formula & symmetry & case & method & calculated electronic band gap [eV] & lab value \\
\hline
Ba$_{2}$AlO$_{3}$Br & P4/nmm, #129 & - & DFT (r2SCAN) & 3.6 & - \\
LiCd$_{2}$GaTe$_{4}$ & I$\bar{4}$2m, #121 & - & DFT (PBEsol) & 1.3 & - \\
Ni$_{2}$S$_{3}$ & R$\bar{3}$m, #166 & under 4.5 GPa & rev-vdW-DF2 & 0.0 & - \\
LiCa4TaNb2O12 & I4/mmm & - & evGW@r2SCAN & 4.8 & - \\
HfTi$_{2}$Zn$_{2}$Al$_{2}$ & Cm, #8 & Cm ordering, 70% unlike pairs & hybrid DFT (HSE06) & 0.0 & - \\
YLiO$_{2}$ & P6$_{3}$/mmc, #194 & - & TPSS & 3.7 & - \\
LaLuO$_{3}$ & Imma, #74 & - & B1WC & 5.1 & LaLuO3 (perovskite, Pnma): optical gap 5.6 eV \\
Zr12In2BiPb & Fm-3 & - & DFT (PBEsol) & 0.0 & - \\
UMo$_{2}$ & Cmcm, #63 & - & HSEsol & 0.0 & - \\
AuBiOSe & P4/nmm, #129 & - & DFT (LDA) & 0.0 & - \\
Na$_{2}$InGaTe$_{4}$ & I$\bar{4}$2m, #121 & - & hybrid DFT (HSE06) & 1.2 & - \\
C$_{2}$N$_{2}$S$_{3}$ & Pnma, #62 & - & PBE0 & 4.3 & - \\
PbI2 & - & sheet, +1% biaxial strain in its plane & HSE06@PBE & 3.2 & - \\
Nb$_{8}$Ga & I4/mmm, #139 & - & DFT (r2SCAN) & 0.0 & - \\
CeLi$_{2}$In & Fm$\bar{3}$m, #225 & - & DFT (PBEsol) & 0.0 & - \\
Y$_{3}$ScGa$_{2}$Se$_{6}$ & Cm, #8 & (100) biaxial strain, ε = +0.8% & HISS & 0.0 & - \\
2H-WSe$_{2}$ & P6$_{3}$/mmc, #194 & applied [11$\bar{2}$0]–[1$\bar{1}$00] shear of +2.25% & RS-DDH & 1.4 & unstrained WSe2 (2H, P63/mmc): band gap 1.3 eV (time-resolved ARPES) \\
ZrFePd$_{2}$ & I4/mmm, #139 & - & HSEsol & 0.0 & - \\
HgBe$_{2}$Zn$_{2}$STe$_{4}$ & P1, #1 & - & hybrid DFT (HSE06) & 2.4 & - \\
delafossite ScCuO$_{2}$ & R$\bar{3}$m, #166 & - & DD-PBE0 & 3.7 & optical gap 3.88 eV (3-layer polytype, powder, UV-vis absorption spectra) \\
KNa$_{2}$Cl$_{3}$ & P$\bar{3}$m1, #164 & - & hybrid DFT (HSE06) & 6.4 & - \\
Na$_{2}$MgTiS$_{4}$ & I$\bar{4}$2m, #121 & - & DSH & 3.6 & - \\
La4As2SSe2 & C2/m & -2% uniaxial strain along [010] & hybrid DFT (HSE06) & 0.0 & - \\
Ta$_{8}$Ni$_{3}$Pt & Ibam, #72 & - & DFT (r2SCAN) & 0.0 & - \\